Computed values

GGA-PBE run on Ru3RhCo2Al6 (Cm), -1.2% (001) biaxial strain finished: volume = 13 Å³/atom
r²SCAN run on AgAlS2 (P3m1) finished: volume = 18 Å³/atom; vs experiment: volume 18.14 Å³/atom (diffraction)
MACE-MPA-0 (machine-learned potential) run on Mg2ZnO3 (C2/m) finished: volume = 10 Å³/atom
PBE+D3(BJ) run on Hf2TiSe6 (P-3m1) finished: volume = 23 Å³/atom